Calculated properties

r2SCAN meta-GGA gives GdNiGa4 (Cmcm) a mass per unit volume of 8.07 g/cc, a formation energy with respect to competing phases of 9 meV/atom, a cohesive energy of 3.89 eV per atom and a N(EF) of 0.30 per eV per atom.

r2SCAN+rVV10 predicts that NbTe3Br6 (P-1) has an enthalpy of formation of -0.62 eV per atom.

the Bethe-Salpeter equation (on r2SCAN's bands) predicts that Cs2(N3)Br (I4/mmm) (gap: G0W0) has a BSE-calculated electron–hole binding energy of the lowest-lying spin-singlet exciton of 2.955 eV, a splitting between the lowest singlet and the lowest bright exciton of 2445 meV, an energy difference ΔE between the first non-dark singlet state and the lowest singlet state of 2445 meV and an exciton singlet–triplet splitting of 1054.1 meV.

r2SCAN+rVV10 gives CsLa2CuSe6 (C2/m) an enthalpy of formation of -1.50 eV per atom.

r2SCAN+U, with Eu²⁺ and U = 5 eV predicts that Li2EuSiO4 (I-42m) has a bottom of the unoccupied 4f states (r2SCAN+U) of 12.9 eV and a highest filled 4f level in r2SCAN+U of 2.6 eV.

r2SCAN meta-GGA predicts that Rb2U3O9 (Pmmm) has a maximum magnetic moment on an individual atom of 0.90 μ_B, a μ_0M_s of 0.00 T and an E(lowest non-FM order) − E(FM) of -8 meV per magnetic atom.

r2SCAN meta-GGA gives FeCoAl5 (Cm) an enthalpy of formation of -0.27 eV per atom.

r2SCAN meta-GGA gives VWC2 (P6_3/mmc) a mass per unit volume of 11.02 g/cc, a formation energy with respect to competing phases of 30 meV/atom, a cohesive energy of 7.33 eV per atom and a N(EF) of 0.21 per eV per atom.

r2SCAN meta-GGA predicts that LaNiSi (I41md) has an enthalpy of formation of -0.73 eV per atom.

DFT (PBE) predicts that CsNiCl3 (Pm-3m) has an enthalpy of formation of -1.16 eV per atom.

r2SCAN meta-GGA predicts that K2PbCl6 (P21/c) has a magnetic moment per atom of 0.00 μB/atom.

r2SCAN meta-GGA gives ScIrGe (Pnma) a magnetic moment per atom of 0.00 μB/atom.

As measured, ZnIn2S4 (hexagonal, P63mc) has a band gap of 2.5 eV (powder, 300 K, UV-Vis diffuse reflectance). HSE06 hybrid DFT gives zinc thioindate (Pc) a theoretical Eg^dir of 2.68 eV.

r2SCAN meta-GGA gives BeHPO4·H2O (Cc) an enthalpy of formation of -1.92 eV per atom.

r2SCAN+D4 predicts that Hf(TeO3)F2 (P-1) has a mass per unit volume of 7.55 g/cc and a formation energy with respect to competing phases of 11 meV/atom.

PBEsol against the same mixture gives Sn3Ge2O10 (P21/c) (compare: mixture) an energy above the competing phase assemblage at the GGA-PBEsol level of 52 meV/atom.